Calculated properties

* BiSeI in Pnma, No. 62: PBE0 lattice parameter a 8.802 angstrom, cell length b 4.227 angstrom, unit-cell parameter c 11.690 angstrom; vs experiment: a = 8.697, b = 4.221, c = 10.574 Å (293 K, diffraction, on the paper's own axes)
* Cs2HgCl4 in Pnma: r2SCAN meta-GGA lattice parameter a 9.942 angstrom, cell length b 7.556 angstrom, unit-cell parameter c 13.669 angstrom; vs experiment: a = 9.82, b = 7.607, c = 13.422 Å (orthorhombic, 300 K, powder XRD, on the paper's own axes)
* Y2C electride in R-3m: DFT (PBEsol) lattice parameter a 3.566 angstrom, unit-cell parameter c 18.215 angstrom; vs experiment: a = 3.617, c = 17.96 Å (anti-CdCl2 type)
* CrC$_6$O$_6$ in Pnma, No. 62: LAK lattice parameter a 11.280 angstrom, cell length b 10.794 angstrom, unit-cell parameter c 6.097 angstrom; vs experiment: a = 11.769, b = 11.092, c = 6.332 Å (diffraction, on the paper's own axes)
* green phase BaY$_2$CuO$_5$: HSEsol lattice parameter a 12.033 angstrom, cell length b 5.599 angstrom, unit-cell parameter c 7.072 angstrom; vs experiment: a = 12.179, b = 5.659, c = 7.133 Å (diffraction, on the paper's own axes)
* orthorhombic LaScO3 in Pnma: AM05 lattice parameter a 5.771 angstrom, cell length b 8.054 angstrom, unit-cell parameter c 5.642 angstrom; vs experiment: a = 5.794, b = 8.095, c = 5.678 Å (295 K, on the paper's own axes)
* Ba$_6$Ge$_{25}$ in P4$_1$32, No. 213: DFT-LDA lattice parameter a 14.341 angstrom; vs experiment: a = 14.563 Å (298 K, XRD)
* Ti$_2$Ga in P6$_3$/mmc, No. 194: optB88-vdW lattice parameter a 4.518 angstrom, unit-cell parameter c 5.429 angstrom; vs experiment: a = 4.51 Å (NiAs type)
* alpha-MgH$_2$: HSE06+D3 lattice parameter a 4.404 angstrom, unit-cell parameter c 2.968 angstrom; vs experiment: a = 4.517, c = 3.022 Å (rutile, tetragonal, 300 K, synchrotron powder XRD)
* Tb3Fe5O12 in Ia-3d: BEEF-vdW lattice parameter a 12.518 angstrom; vs experiment: a = 12.45 Å (garnet)
* NaB3O5 in P21/c: B3LYP lattice parameter a 9.185 angstrom, cell length b 11.096 angstrom, unit-cell parameter c 12.167 angstrom, beta 91.37 deg
* CdI2-type GeI2 in P-3m1: r2SCAN-L lattice parameter a 4.277 angstrom, unit-cell parameter c 7.189 angstrom; vs experiment: a = 4.249, c = 6.833 Å (hexagonal, single crystal)
* Co2Al5 in P63/mmc: vdW-DF-cx lattice parameter a 7.634 angstrom, unit-cell parameter c 7.542 angstrom; vs experiment: a = 7.671, c = 7.608 Å (Co2Al5 type)
* spinel MnFe$_2$O$_4$ in Fd$\bar{3}$m, No. 227: BEEF-vdW lattice parameter a 8.531 angstrom; vs experiment: a = 8.56 Å (H1_1 (spinel type), diffraction)
* B2 TiRu in Pm-3m: optB88-vdW lattice parameter a 3.075 angstrom; vs experiment: a = 3.067 Å (B2)
* Mn$_3$B$_4$ in Immm, No. 71: r2SCAN0 lattice parameter a 3.032 angstrom, cell length b 3.378 angstrom, unit-cell parameter c 13.327 angstrom; vs experiment: a = 2.96, b = 3.032, c = 12.86 Å (diffraction, on the paper's own axes)
* AlB2-type TiB$_2$: optB88-vdW lattice parameter a 3.028 angstrom, unit-cell parameter c 3.239 angstrom; vs experiment: a = 3.032, c = 3.231 Å (hexagonal)
* CaTa$_2$O$_6$ in Pnma, No. 62: r2SCANh lattice parameter a 11.071 angstrom, cell length b 7.491 angstrom, unit-cell parameter c 5.356 angstrom; vs experiment: a = 11.068, b = 7.505, c = 5.378 Å (diffraction, on the paper's own axes)
* TbN in Fm-3m: rev-vdW-DF2 lattice parameter a 4.917 angstrom; vs experiment: a = 4.933 Å (NaCl type)
* La$_4$FeSb$_2$Se$_{10}$ in Pbcm, No. 57: r2SCAN+D4 lattice parameter a 15.633 angstrom, cell length b 7.949 angstrom, unit-cell parameter c 13.874 angstrom; vs experiment: a = 15.596, b = 7.869, c = 13.96 Å (293 K, diffraction, on the paper's own axes)
* zinc-blende GaAs in F-43m: revPBE lattice parameter a 5.788 angstrom; vs experiment: a = 5.653 Å (zincblende, 300 K)
* HoIr in Pm$\bar{3}$m, No. 221: optB88-vdW lattice parameter a 3.403 angstrom; vs experiment: a = 3.383 Å (diffraction)
* KNb3O8 in Cmcm: HSEsol lattice parameter a 3.769 angstrom, cell length b 21.208 angstrom, unit-cell parameter c 8.868 angstrom; vs experiment: a = 3.799, b = 21.16, c = 8.903 Å (diffraction, on the paper's own axes)
* monazite LaPO$_4$: DFT (PBEsol) lattice parameter a 6.466 angstrom, cell length b 7.065 angstrom, unit-cell parameter c 8.243 angstrom, beta 126.23 deg; vs experiment: a = 6.839, b = 7.075, c = 6.508 Å (monazite, P21/n setting, powder XRD, on the paper's own axes)